Within DFT-PBEsol, monoclinic Ni₂Ir₈V [C2/m] is found to have a bulk modulus of 340 GPa.

Within HSEsol, a trigonal In₂AgSc₃(10-10) slab [P-3m1] (film thickness 8.5 Å) is found to have a work function of 3.7 eV.

Within DFT-r2SCAN, Zr substituting for La in LaY2AlC [P2/m] (1 in 6) is found to have a lattice constant a of 4.907 Å, a lattice constant b of 4.906 Å, a lattice constant c of 5.085 Å, a mean distance from the doped site to its 2 nearest neighbours of 2.284 Å and a change in volume per atom of -2.664 %.

A substitutional bismuth impurity at the sulfur site in tetragonal In₃CuP₂S₂ [P-4m2] (sublattice concentration 1/8) was studied in r2SCAN+rVV10, where its calculated gap between filled and empty levels equals 0.000 eV.

Within LAK, monoclinic In₆NSbP₂As₂ [Cm] is found to have a calculated band gap of 0.0 eV.

a tetragonal In₄Rh₅Mn(101) slab [P4/mmm] (film thickness 9.3 Å) was studied in DFT-PBEsol, where its density of states within about 0.2 eV of the Fermi level equals 0.572 states/eV per atom, its spin polarisation near the Fermi level equals 9.71 % and its largest spin moment on one atom equals 3.668 μB.

Within DFT (LDA), a sheet of HfMo2O8 [P-3m1] (2 layers) is found to have a calculated band gap of 3.3 eV.

Within DFT-HSE06, the (010) surface of Rb2TiF5 [Immm] (12.6 Å film) (remark: doubtful) is found to have an electron affinity of 2.5 eV.

tetragonal SnPt₂MgSr [I-4m2] was studied in DFT-r2SCAN, where its formation energy equals -0.9 eV/atom.

Within DFT-PBEsol, a substitutional fluorine impurity at the oxygen site in monoclinic PNO [Cc] (sublattice concentration 1/12) is found to have a substitution energy of 2.0 eV.

A substitutional tin impurity at the magnesium site in cubic PtMgBa₂O₆ [Fm-3m] (sublattice concentration 1/4) was studied in mBEEF (remark: doubtful: it includes the strain energy of another functional's geometry), where its substitution energy equals 1.1 eV.

a trigonal SnCuPdCo(11-20) slab [P3m1] (film thickness 5.8 Å) was studied in DFT-HSE06 (remark: doubtful: it includes the strain energy of another functional's geometry), where its surface energy equals -0.7 J/m2.

Within r2SCAN+rVV10, a substitutional palladium impurity at the silicon site (9-fold site) in orthorhombic Nb₅Si₃ [Fmmm] (sublattice concentration 1/12) is found to have a density of states within about 0.4 eV of the Fermi level of 0.378 states/eV per atom.

A neutral Cd vacancy (site 3 of 6) in MgCd6Se6Te [R3m] (42-atom cell) was studied in DFT-r2SCAN, where its mean outward shift of the defect site's first shell of neighbours equals -0.154 Å and its largest shift of a host atom equals 0.222 Å.

a monoclinic Lu₂O₃(100) slab (film thickness 4.5 Å) was studied in DFT-HSE06, where its calculated smallest direct gap equals 4.119 eV. When bulk Lu2O3 (cubic, Ia-3) is measured, the band gap is 5.8 eV.

monoclinic NiC₂N₂S₂ [C2/m] was studied in LDA+U, where its largest spin moment on one atom equals 1.437 μB. Experimentally, it has an ordered moment of 1.75 μB (for Ni, at 1.5 K, by neutron diffraction, on a powder).

H4FeNBr3 [P63] was studied in r2SCAN+rVV10, where its largest spin moment on one atom equals 3.600 μB.

A substitutional zirconium impurity at the tantalum site (next to 3 Nb and 5 W) in trigonal ordered Ta₀.₇₅Nb₀.₂₅W₂ [P3m1] (sublattice concentration 1/12) was studied in DFT-r2SCAN, where its lattice constant a equals 4.540 Å, its lattice constant c equals 11.10 Å, its mean distance from the doped site to its 8 nearest neighbours equals 2.808 Å and its change in volume per atom equals 0.313 %.

Within PBEsol+DMFT, orthorhombic Ag₃MoS₄ [Fmm2] is found to have a largest lasting moment of a d shell in the paramagnet of 0.501 μB, a largest instantaneous moment of a d shell of 1.814 μB and a mass enhancement of the quasiparticles of 1.325.

A substitutional arsenic impurity at the germanium site (next to 1 Ge and 3 Sn) in trigonal Sn₅Ge₇ [P3] (sublattice concentration 1/21) was studied in SCAN, where its density of states within about 0.4 eV of the Fermi level equals 0.189 states/eV per atom.

In substituting for Ge in CePd2Ge2 [I4/mmm] (25% In) was studied in DFT (LDA), where its net spin moment of the cell equals 1.468 μB and its largest spin moment on one atom equals 0.660 μB.

tetragonal Zr₃Se [I-4] was studied in DFT-r2SCAN, where its volume equals 21 Å³/atom.

a monoclinic YbH₂O₂Cl(010) slab [P2₁/m] (film thickness 3.5 Å) was studied in DFT-r2SCAN, where its surface energy equals 0.4 J/m2.

Within DFT-PBEsol, monoclinic NaSO₂ [P2/c] is found to have a shortest distance between two atoms of 1.518 Å.

LiAuC2 [P-6m2] was studied in DFT-HSE06, where its calculated widest gap near the Fermi level equals 2.117 eV and its calculated gap between filled and empty levels equals 2.117 eV.

Within r2SCAN+SOC, tetragonal SnCuPd₂ [P4/mmm] is found to have a density of states within about 0.4 eV of the Fermi level of 0.398 states/eV per atom.

Within PET-OMAD-S (machine-learned potential), tetragonal IrSc₂Mg [P4/mmm] (remark: doubtful: it relaxed to a cell whose proportions differ from the given one's by over 8%) is found to have a volume of 20 Å³/atom.

Within DFT (LDA), monoclinic Y₃Ca₃P₃Te₂S [Cm] (remark: doubtful: the gap is so narrow that the bands may be inverted) is found to have an electron effective mass of 0.27 m_e.

A substitutional gallium impurity at the silicon site in tetragonal CoNbSi [P4/nmm] (sublattice concentration 1/8) was studied in DFT-HSE06, where its density of states within about 0.4 eV of the Fermi level equals 0.296 states/eV per atom.

Within r2SCAN+SOC, a tetragonal IrNb₈(100) slab [I4/mmm] (film thickness 14.5 Å) is found to have a work function of 3.7 eV.

A substitutional zinc impurity at the platinum site in rhombohedral Pd₃PtSr₂ [R-3m] (sublattice concentration 1/4) was studied in DFT (LDA) (remark: doubtful: it includes the strain energy of another functional's geometry), where its substitution energy equals 0.5 eV.

an orthorhombic RhTi₇(100) slab [Immm] (film thickness 6.1 Å) was studied in DFT-PBEsol, where its surface energy equals 2.2 J/m2.